[DD-r²SCANH] Mg2ZnO3 (Cc, monoclinic), biaxial ε_∥ = +2.4%, (001) plane: computed band gap = 5.52 eV
[DFT (r2SCAN)] RbBeCl3 (Cmc21), +2.4% uniaxial strain along [001], other dimensions held: computed smallest direct gap = 6.092 eV
[DFT (PBEsol)] B4PAsSb2 (Amm2), +1.5% biaxial strain in the (010) plane: strain energy = 6.438 meV/atom, mean in-plane stress σ_∥ (positive = tensile) = 4.506 GPa
[r²SCAN+SOC] Ca3Cd2P4 (C2/m, monoclinic) (remark: doubtful: it includes the strain energy of another functional's geometry): formation energy per atom = -0.92 eV/atom
[hybrid DFT (HSE06)] LiAsN2 (I-42d, tetragonal): formation energy per atom = -0.18 eV/atom
[rMS-RPBEl] CaMgAsO4F (C2/c), at 8 GPa: computed smallest direct gap = 4.749 eV
[PET-OMat-S (machine-learned potential)] TaRu2 (I4/mmm, tetragonal): formation energy per atom = -0.06 eV/atom
[hybrid DFT (HSE06)] Sr2H3F (Pn-3m, cubic) (remark: doubtful: it includes the strain energy of another functional's geometry): ΔE_mix vs. Fm-3m SrF2 and Fm-3m SrH2 = -0.092 meV/atom
[r²SCAN0] ScAuTe2 (R-3m, rhombohedral): computed smallest direct gap = 2.499 eV
[rMS-RPBEl] SrZn2Y (Fm-3m): density of states N(E) averaged over approximately E_F ± 0.2 eV = 0.704 states/eV per atom, average electron speed at the Fermi level = 4.587 10⁵ m/s
[DFT (PBEsol)] TaNbAs2P2 (P1): maximum phonon frequency at Γ (simulation cell) = 377.1 cm-1, ΔE_mix vs. Cm TaNbAs4 and Cm TaNbP4 = 19.57 meV/atom
[HSE03] Sr3InO (Pm-3m, cubic), biaxial ε_∥ = +2%, (001) plane: average volume per atom = 28.7 Å^3/atom
[DFT-LDA] Rb3WO3F3 (R3) (remark: doubtful: it includes the strain energy of another functional's geometry): formation energy per atom = -2.78 eV/atom
[BEEF-vdW] Hf2GaP (Cmcm, orthorhombic): formation energy per atom = -0.85 eV/atom
[vdW-DF-cx] Ti5MoCo4 (P4/mmm, tetragonal), +1.5% biaxial strain parallel to (110), zero out-of-plane strain: density of states N(E) averaged over approximately E_F ± 0.2 eV = 1.087 states/eV per atom
[DFT (r2SCAN)] Pd2Cu (I4/mmm, tetragonal): density of states N(E) averaged over approximately E_F ± 0.2 eV = 1.082 states/eV per atom, average electron speed at the Fermi level = 3.351 10⁵ m/s, isotropically averaged Drude plasma energy = 6.317 eV, free-carrier plasma energy in the ab plane = 6.554 eV, ħω_p,c = 5.814 eV, orientationally averaged ρλ figure of merit = 7.822 10⁻¹⁶ Ω m²
[r²SCAN+rVV10] W3Se2Te4 (P-6m2, hexagonal), uniaxial strain ε = -0.8% along [0001] (remark: without LO-TO splitting): top zone-centre optical mode = 292 cm-1
[DFT (r2SCAN)] Al4CO4 (Cmc21), -2% uniaxial strain along [010]: unit-cell edge length a = 5.765 Å, unit cell dimension b = 8.368 Å, lattice parameter c = 9.148 Å, ρ = 2.768 g/cm^3, average distance from each atom to its closest neighbor = 1.796 Å, minimum first-shell coordination distance d_min of C = 1.898 Å [experiment: Al4CO4 (Cmc21): a = 5.76, b = 8.537, c = 9.121 Å (diffraction, on the paper's own axes)]
[DFT (r2SCAN)] ordered AlP0.4As0.2Sb0.4 (R3m, rhombohedral), biaxial ε_∥ = -2%, (0001) plane: softest optical mode frequency at q = 0 (negative if unstable) = 43.62 cm-1
[DFT (r2SCAN)] ordered In0.75Ga0.25As0.5Sb0.5 (C2/m, monoclinic): unit-cell edge length a = 13.81 Å, unit cell dimension b = 4.018 Å, lattice parameter c = 7.236 Å, ρ = 6.841 g/cm^3, average distance from each atom to its closest neighbor = 2.809 Å, β (conventional cell) = 102.4 deg
[WC] MgAg2Zn (P4/mmm): density of states N(E) averaged over approximately E_F ± 0.2 eV = 0.261 states/eV per atom
[hybrid DFT (HSE06)] wurtzite InSb (P63mc) (remark: doubtful: the gap is so narrow that the bands may be crossed or inverted): computed band gap = 0.11 eV [experiment: InSb (cubic, F-43m): band gap = 0.18 eV (300 K)]
[DFT-LDA] V2CoC (R3m, rhombohedral) (remark: doubtful: it includes the strain energy of another functional's geometry): formation energy per atom = -0.26 eV/atom
[hybrid DFT (HSE06)] BaPd2Cu3 (P6/mmm, hexagonal): computed band gap = 0.00 eV